Q: What does DFT (PBEsol) give for rhombohedral La1 Se1 Sn1 Y1 (space group R3m)?
A: The theoretical bandgap is 0.00 eV.

Q: What does hybrid DFT (HSE06) give for tetragonal Nb1 Ni2 Si2 (space group I4/mmm) (lattice parameters set to ZrNi2Si2 values)?
A: The theoretical bandgap is 0.00 eV.

Q: What does GW (G₀W₀@HSE06) give for hexagonal Na1 Nb1 S2 (space group P-6m2)?
A: The theoretical bandgap is 1.04 eV.

Task: estimate the M06 result for cubic As1 Au1 Ca2 (space group Fm-3m).
Answer: theoretical bandgap 0.77 eV

Task: estimate the DD-RSH-CAM+SOC result for monoclinic Hf1 O4 Zn2 (space group C2/m) ((010)-plane biaxial strain: -0.5%).
Answer: theoretical bandgap 6.19 eV

Task: estimate the hybrid DFT (HSE06) result for orthorhombic trilead tetraoxide (space group Pbam).
Answer: theoretical bandgap 1.89 eV
Experiment gives Pb3O4 (P42/mbc) a band gap of 2.1 eV (diffuse reflectance spectroscopy).

Task: estimate the hybrid DFT (HSE06) result for rhombohedral Co1 Cu3 (space group R-3m).
Answer: theoretical bandgap 0.00 eV

Task: estimate the hybrid DFT (HSE06) result for monoclinic As3 Cu1 Pb2 (space group Cc) ((010)-plane biaxial strain: -1.5%).
Answer: theoretical bandgap 0.00 eV

Task: estimate the HSE12s result for Pb2SnS3 (space group Immm) (+0.5% biaxial strain in the (010) plane).
Answer: theoretical bandgap 0.30 eV

Task: estimate the HISS+SOC result for monoclinic Al5 Co1 Ni1 (space group Cm).
Answer: theoretical bandgap 0.00 eV

Task: estimate the vdW-DF3-opt2 result for cubic Al1 Pd1 (space group Pm-3m) (lattice parameters set to PdCu values).
Answer: theoretical bandgap 0.00 eV

Q: What does hybrid DFT (HSE06) give for trigonal Mg1 S2 Zn1 (space group P3m1)?
A: The theoretical bandgap is 3.69 eV.

Q: What does WC give for trigonal Cd1 Mg4 O6 Zn1 (space group P-3m1) (uniaxially strained by -1.6% along [0001])?
A: The theoretical bandgap is 2.35 eV.

Task: estimate the DFT (r2SCAN) result for Pd2Cu2Zn (space group I4/mmm) (on the lattice of Pd2Au2Zn).
Answer: theoretical bandgap 0.00 eV

Q: What does HSE03+SOC give for MoW2 (space group Cmme)?
A: The theoretical bandgap is 0.00 eV.

Q: What does hybrid DFT (HSE06) give for rhombohedral Al2 W5 (space group R-3m)?
A: The theoretical bandgap is 0.00 eV.

Task: estimate the DFT-LDA result for orthorhombic indium orthotantalate (space group Cmmm) (+4.5% shear, axes [010] and [100]).
Answer: theoretical bandgap 2.45 eV

Task: estimate the hybrid DFT (HSE06) result for rhombohedral C1 Ge1 Zr2 (space group R3m).
Answer: theoretical bandgap 0.00 eV

Task: estimate the LDA (VWN) result for 1T-TaS2 (space group P-3m1).
Answer: theoretical bandgap 0.00 eV

Q: What does BEEF-vdW give for Ti2BN (space group Cmcm) (+2.25% shear strain between [100] and [010])?
A: The theoretical bandgap is 0.00 eV.

Q: What does DFT (r2SCAN) give for orthorhombic Be4 Ti1 Zr1 (space group Immm) ((001)-plane biaxial strain: -1%)?
A: The theoretical bandgap is 0.00 eV.

Task: estimate the AM05 result for monoclinic In4 N3 P1 (space group Cm).
Answer: theoretical bandgap 0.00 eV

Task: estimate the hybrid DFT (HSE06) result for Ag2InGaTe4 (space group I-4) (at 8 GPa).
Answer: theoretical bandgap 1.54 eV
Experimentally, AgGa0.5In0.5Te2 (alloy, I-42d) has a band gap of 1.12 eV (film, 295 K, optical absorption edge).

Q: What does GW (G₀W₀@r²SCAN) give for rhombohedral Na2 O6 Se1 Si1 (space group R3) ((11-20)-plane biaxial strain: +2.25%)?
A: The theoretical bandgap is 5.74 eV.

Task: estimate the DFT (PBEsol) result for Ni2CoIn3 (space group Cmmm).
Answer: theoretical bandgap 0.00 eV

Task: estimate the hybrid DFT (HSE06) result for K3Tl2InO6 (space group C2/m).
Answer: theoretical bandgap 2.43 eV

Q: What does hybrid DFT (HSE06) give for Fr2AgAuS2 (space group C2/m)?
A: The theoretical bandgap is 2.62 eV.

Q: What does TM give for tetragonal Al1 In2 Mg1 (space group I-4m2) ((001)-plane biaxial strain: +3%)?
A: The theoretical bandgap is 0.00 eV.

Task: estimate the DFT-LDA result for orthorhombic Cu3 Pt1 (space group Pmm2).
Answer: theoretical bandgap 0.00 eV
Measurements on Cu3 Pt1 (disordered fcc (A1), Fm-3m) find a band gap of 0 eV (metallic, no gap).

Q: What does hybrid DFT (HSE06) give for TiNbAlN (space group P-6m2)?
A: The theoretical bandgap is 0.00 eV.

Task: estimate the r²SCAN+SOC result for tetragonal As4 Cd1 Pb2 Zn1 (space group I-4).
Answer: theoretical bandgap 0.00 eV

Task: estimate the PBE0-1/3+SOC result for CdZn3W4S16 (space group P2).
Answer: theoretical bandgap 0.91 eV